{"compound": "Pt3Pd4NiSi8", "space_group": "Pm", "system": "at 3 GPa", "method": "PBE", "DOS near EF (about ±0.4 eV) [states/eV per atom]": 0.255}
{"compound": "MoS6W2", "space_group": "P3m1", "system": "+3% biaxial strain in the (0001) plane, other dimensions held", "method": "LDA", "ΔE vs. the undeformed cell [meV atom⁻¹]": 27.64, "⟨σ∥⟩ (tension positive) [GPa]": 8.495}
{"compound": "O6Si2Sn", "space_group": "C222", "method": "PBE", "CBM effective mass [m₀]": 0.62}
{"compound": "GaIn2N5Sc2", "space_group": "R3m", "method": "MACE-MPA-0 (machine-learned potential)", "isotropic shear modulus μ (Hill approximation) [GPa]": 94.16, "modulus of elasticity (Hill average) [GPa]": 239.4, "elastic tensor component C11 [GPa]": 323.9, "elastic tensor component C12 [GPa]": 123.8, "elastic tensor component C13 [GPa]": 84.65, "elastic tensor component C33 [GPa]": 336.8}
{"compound": "LiO2", "space_group": "Fd-3m", "method": "MACE-MPA-0 (machine-learned potential)", "formation energy per atom [eV per atom]": -0.33}
{"compound": "HfZrWMo3", "space_group": "R3m", "system": "-1.5% biaxial strain in the (0001) plane", "method": "r2SCAN", "computed bandgap energy [eV]": 0.00}
{"compound": "δ′-NbN", "space_group": "P63/mmc", "lab value": "NbN (hexagonal epsilon-NbN, P63/mmc): bulk modulus 360 GPa (powder, synchrotron XRD in diamond-anvil cell)", "method": "PET-OMAD-S (machine-learned potential)", "bulk modulus B0 [GPa]": 303}
{"compound": "C4Si2TaTi", "space_group": "P3m1", "system": "+1.6% biaxial strain in the (11-20) plane, other dimensions held", "method": "PBE", "DOS near EF (about ±0.2 eV) [states/eV per atom]": 0.292, "ΔE vs. the undeformed cell [meV atom⁻¹]": 8.130, "⟨σ∥⟩ (tension positive) [GPa]": 6.838}
{"compound": "MoN2Zr", "space_group": "P-3m1", "system": "-1.5% biaxial strain in the (11-20) plane", "method": "r2SCAN+D3(BJ)", "DOS near EF (about ±0.2 eV) [states/eV per atom]": 0.322, "ΔE vs. the undeformed cell [meV atom⁻¹]": 9.749, "⟨σ∥⟩ (tension positive) [GPa]": -9.617}
{"compound": "Al2Ga2InP6Y", "space_group": "Cm", "system": "-2.4% biaxial strain in the (010) plane", "method": "PBEsol", "ΔE vs. the undeformed cell [meV atom⁻¹]": 11.15, "⟨σ∥⟩ (tension positive) [GPa]": -3.177}
{"compound": "MgO2Zn", "space_group": "P3m1", "system": "+1.2% biaxial strain in the (0001) plane", "method": "rigid-ion Morse (force field)", "atomic volume [A^3/atom]": 11.9}
{"compound": "Cd2LaSbO6", "space_group": "R-3", "method": "PBEsol", "harmonic average of the effective mass of holes over crystal directions [m₀]": 1.433}